Calculated properties

r2SCAN gives Ti4Ca4O11 in #1 a net moment of 0.10 μB per atom.
HSE06 predicts that VGa4O8 in #12 has an energy of formation of -2.11 eV per atom.
r2SCAN predicts that Ti9O2N4 in #165 has a density of 5.17 g/cm³, an energy above competing phases of 42 meV/atom, a cohesive energy of 6.31 eV/atom and a states at Fermi level of 0.42 per eV per atom.
r2SCAN gives Co5BaP3 in #63 a density of 7.10 g/cm³, an energy above competing phases of 95 meV/atom, a cohesive energy of 4.52 eV/atom and a states at Fermi level of 0.32 per eV per atom.
r2SCAN gives NiMn2S4 in Imma a net moment of 0.87 μB per atom.
PBEsol+DMFT at 600 K, paramagnetic predicts that Mn3Cu2O8 in #12 has a largest instantaneous local moment along one axis by DMFT of 3.13 μB, a paramagnet's largest lasting local moment along one axis by DMFT of 2.94 μB and a paramagnet's gap by DMFT of 1.9 eV.
PBEsol predicts that GaCo2La in #51 has a shear modulus of 39 GPa and a Young's modulus of 103 GPa.
HSE06 gives rock-salt AgF in Fm-3m an energy of formation of -1.06 eV per atom. Experiment gives AgF (Fm-3m) a formation enthalpy of -204.6 kJ/mol (rock salt (B1), 298.15 K).
r2SCAN gives CaAl4Si2O10(OH)2 in Cc a bulk modulus of 112 GPa.
r2SCAN predicts that Ni5Fe7 in #123 has a largest atomic moment of 2.95 μB, a magnetisation of 1.99 T, a size of the spin polarisation at Fermi level of 58 % and a lead of parallel spins over the best other order of 21 meV per magnetic atom.
r2SCAN gives a (001) slab of AuBaO2 in #12 a surface energy of 0.68 J/m².
r2SCAN gives Th2S3-type Ti2O3 in #62 a volume of 9.0 Å³ per atom. In the lab, Ti2O3 (R-3c) shows a volume of 10.53 Å³/atom (diffraction).